- D022 Pt3V, +3% biaxial strain in the (100) plane, other dimensions held: DFT (PBEsol) density of states within about 0.2 eV of the Fermi energy 0.950 states/eV per atom, average band velocity magnitude at EF 3.055 10⁵ m/s, DOS spin polarization near EF 32.07 %, largest local magnetic moment (spin contribution) 0.723 Bohr magnetons, energy difference ΔE with respect to the unstrained lattice 44.29 meV/atom, half-trace of the in-plane stress tensor (compression negative) 15.19 GPa [measured: unstrained Pt3V (phase not stated): ordered moment = 1 μB (for V, 1.7 K, atomically ordered)]
- titanium arsenide (TiAs) (#194), at 7.5 GPa: LAK V/N 17 Å³ per atom
- Br2Cd2Cl4KRb (#139): DFT-LDA bulk modulus B0 37 GPa
- AlP (P42/mnm), +3% uniaxial strain along [001]: r2SCAN meta-GGA calculated E_gap 1.7 eV [measured: unstrained AlP (F-43m): band gap = 2.45 eV (300 K, indirect absorption edge)]
- ZrTaSnS6 (P3m1), at 2 GPa: r2SCAN+D3(BJ) lowest zone-center optical phonon frequency (negative if imaginary) 30.23 cm^-1
- Ti4MoIr3 (I4/mmm): HSE06 hybrid DFT density of states within about 0.2 eV of the Fermi energy 0.419 states/eV per atom
- PdTe2 (P-3m1), -2.25% uniaxial strain along [0001]: HSE06 hybrid DFT V/N 24 Å³ per atom [measured: unstrained PdTe2 (P-3m1): volume = 23.90 Å³/atom (113 K, diffraction)]
- Al2PdPt3Y2 (#156): PET-OMAD-S (machine-learned potential) elastic modulus C44 47.87 GPa, Poisson's ratio from the Hill-averaged bulk and shear moduli 0.337, longitudinal sound velocity vl (polycrystalline) 4.222 km/s, polycrystalline transverse sound velocity 2.095 km/s, θD from elastic constants 265.8 K
- Al2B2GaSb5 (#160), -1% uniaxial strain along [0001]: r2SCAN meta-GGA (remark: without LO-TO splitting) ω_max(Γ) 579 cm^-1
- barium fluorosilicate (BaSiF6) (#166): PET-MAD-S 1.6 (machine-learned potential) E_form -3.9 eV/atom [measured: formation enthalpy = -705.6 kcal/mol, or -3.825 eV/atom (298 K)]
- C7Ge4Sn (#156): HSE06 hybrid DFT E_form 0.8 eV/atom
- GaPt2Zn (#139): DFT (PBEsol) lowest zone-center optical phonon frequency (negative if imaginary) 22.89 cm^-1